DFT results

At the DFT (PBEsol) level, tetragonal ZnLi2Ba3 (P4/mmm, tetragonal) shows a V/N of 37.2 Å3/atom.
At the DFT (PBEsol) level, rock-salt calcia shows a V/N of 13.6 Å3/atom. In experiments on it, the volume is 13.95 Å³/atom (298 K, diffraction).
According to DFT (PBEsol), Cu2HgGeS3Te (Cm) has a V/N of 21.4 Å3/atom.
At the HSE06 hybrid DFT level, monoclinic Ge2MnTe4 (C2/m, monoclinic) shows a V/N of 27.9 Å3/atom.
According to HSE06 hybrid DFT, orthorhombic Pt5Rh (Cmmm, orthorhombic) has a V/N of 14.9 Å3/atom.
At the DFT (PBEsol) level, orthorhombic SnGeO4 (Pnc2, orthorhombic) shows a V/N of 10.6 Å3/atom.
According to r2SCAN meta-GGA, orthorhombic IrRh2V (Ama2, orthorhombic) has a V/N of 13.5 Å3/atom.
At the DFT (PBEsol) level, tetragonal BaTeSe2 (P4mm, tetragonal) shows a V/N of 30.3 Å3/atom.
At the SevenNet-l3i5+D3(BJ) (machine-learned potential) level, BaTiNb2O8 (C2/m) shows a V/N of 16.6 Å3/atom.
According to DFT (PBEsol), Ga3In2P4Sb (Cm) has a V/N of 23.6 Å3/atom.
At the LAK level, tetragonal Mg4PbSeTe4 (I4/mmm, tetragonal) (pressure: 6 GPa) shows a V/N of 25.2 Å3/atom.
At the HSEsol level, tetragonal GaHg2AgTe4 (I-42m, tetragonal) ((001)-plane biaxial strain: +1.2%) shows a V/N of 32.0 Å3/atom.
At the HSE06 hybrid DFT level, elpasolite ScKCs2Cl6 (Fm-3m, cubic) shows a V/N of 33.4 Å3/atom.
At the HSE06 hybrid DFT level, tetragonal Cd2OSe (I-42d, tetragonal) shows a V/N of 21.6 Å3/atom.
At the DFT (PBEsol) level, rhombohedral Pb2Cd2SeTe3 (R3m, rhombohedral) shows a V/N of 37.8 Å3/atom.
At the r2SCAN meta-GGA level, tetragonal LiRbH2Cl4 (I422, tetragonal) shows a V/N of 22.6 Å3/atom.
At the DFT (PBEsol) level, trigonal TiHf3P4 (P3m1, trigonal) (pressure: 7.5 GPa) shows a V/N of 16.2 Å3/atom.
At the HSE06 hybrid DFT level, orthorhombic Sn4Mn (Fmmm, orthorhombic) shows a V/N of 26.2 Å3/atom.
At the r2SCAN meta-GGA level, MgTe (Fm-3m) (+1.5% biaxial strain in the (111) plane) shows a V/N of 26.8 Å3/atom. Experimentally, unstrained MgTe (P63mc) has a volume of 33.00 Å³/atom (diffraction).
According to r2SCANh, CaCu2SiTe4 (I-42m) has a V/N of 29.4 Å3/atom.
At the vdW-DF-cx level, SrSnS3 (C2/m) shows a V/N of 24.0 Å3/atom.
At the DFT (PBEsol) level, tetragonal MgPb2S2Se (I4/mmm, tetragonal) shows a V/N of 24.1 Å3/atom.
According to PET-OMat-S (machine-learned potential), trigonal Nb3TaC2Sb2 (P3m1, trigonal) has a V/N of 16.1 Å3/atom.
At the DFT (PBEsol) level, tetragonal In2CuAuSe4 (I-4, tetragonal) shows a V/N of 25.5 Å3/atom.
At the HSEsol+SOC level, BAl3P2Sb2 (Cm) shows a V/N of 21.5 Å3/atom.
At the PET-MAD-S 1.6 (machine-learned potential) level, hexagonal ScSeF (P6_3/mmc, hexagonal) shows a V/N of 15.9 Å3/atom.
At the r2SCAN meta-GGA level, CdPb3Te4 (Pmm2) shows a V/N of 33.9 Å3/atom.
According to DFT (PBEsol), Nb3TiMo4 (P4/mmm) has a V/N of 16.1 Å3/atom.
According to PET-OMat-S (machine-learned potential), RbIO3 (Pmn21) has a V/N of 19.8 Å3/atom. In experiments on RbIO3 (Pm-3m), the volume is 18.47 Å³/atom (diffraction).
According to HSE06 hybrid DFT, tetragonal Nb2HfN (P4/nmm, tetragonal) ((001)-plane biaxial strain: +3%) has a V/N of 15.5 Å3/atom.
According to HSE06 hybrid DFT, orthorhombic Ga3Fe2Mn (Cmmm, orthorhombic) has a V/N of 14.0 Å3/atom.
According to optB88-vdW, Ti3Cu4Ga2 (P-62m) has a V/N of 14.4 Å3/atom.